DFT (PBE) run on MgMn5S3Se3 (P3m1) finished: largest on-site spin moment = 4.401 μ_B
DFT-LDA run on Ge2Sc2S5 (P-3m1, No. 164) finished: E_f = -1.30 eV atom⁻¹
PET-OMat-S (machine-learned potential) run on tin selenide, ultrathin sheet, on the lattice of GeSe (remark: without LO-TO splitting) finished: highest Γ-point phonon frequency = 180 cm⁻¹
SevenNet-0 (machine-learned potential) run on Sr2TiBiO6 (P4/mmm, No. 123) finished: atomic volume = 14.5 Å^3/atom
DFT (PBEsol) run on ordered MgS0.5Se0.5 (R-3m, No. 166), -1.2% biaxial strain in the (11-20) plane (remark: without LO-TO splitting) finished: highest Γ-point phonon frequency = 349 cm⁻¹
SevenNet-l3i5 (machine-learned potential) run on Ca2BiNbO6 (Pmm2) finished: min. optical phonon freq. at Γ (imag. as negative) = -123.9 cm⁻¹
PET-MAD-S 1.6 (machine-learned potential) run on Tl3AsSe3 (R3m), at 2 GPa finished: atomic volume = 27.8 Å^3/atom; vs experiment: Tl3AsSe3 (R3m) at ambient pressure: volume = 28.50 Å³/atom (diffraction)
DFT (PBE) run on Zr2Co2PSb (R3m, No. 160), at 3 GPa finished: relative volume variation = -1.928 %
DFT (PBEsol) run on SnCdS2 (P4/mmm, No. 123), +3% uniaxial strain along [100], other dimensions held finished: N(E) within ~0.2 eV of E_F = 0.185 states/eV per atom, Fermi-surface average of v_F = 6.654 10⁵ m/s, E(ε) − E(0) = 5.651 meV atom⁻¹, applied uniaxial stress (σ > 0 for tension) = 2.976 GPa
DFT-LDA run on zirconium tetrachloride (P2/c, No. 13), at 4 GPa finished: atomic volume = 21.7 Å^3/atom; vs experiment: ZrCl4 (P2/c) at ambient pressure: volume = 27.82 Å³/atom (diffraction)
MACE-MPA-0+D3(BJ) (machine-learned potential) run on In2AlP2As (P3m1, No. 156) finished: Hill shear modulus = 29.77 GPa, Young's modulus (Voigt–Reuss–Hill average) = 78.82 GPa, single-crystal elastic constant C11 = 124.9 GPa, single-crystal elastic constant C12 = 54.80 GPa, single-crystal elastic constant C13 = 44.00 GPa, single-crystal elastic constant C33 = 135.2 GPa
HSE06 hybrid DFT run on Pb3SnSe4 (P4/mmm, No. 123), +1.6% uniaxial strain along [110] (remark: doubtful: it includes the strain energy of another functional's geometry) finished: E(ε) − E(0) = 5.847 meV atom⁻¹
PBE+D3(BJ) run on cinnabar-type mercuric oxide, +0.75% uniaxial strain along [1-100] finished: E(ε) − E(0) = 0.041 meV atom⁻¹, applied uniaxial stress (σ > 0 for tension) = 0.252 GPa
PBE+D3(BJ) run on ordered Hf0.5Zr0.5Br4 (P2, No. 3) finished: E_f = -1.65 eV atom⁻¹
DFT-LDA run on Al2InGaO6 (P-3m1), on the lattice of Sc2InGaO6 finished: calculated min. direct gap = 1.657 eV
MACE-MPA-0 (machine-learned potential) run on HfSnS4 (Cmmm, No. 65), +1.5% biaxial strain in the (001) plane finished: atomic volume = 23.4 Å^3/atom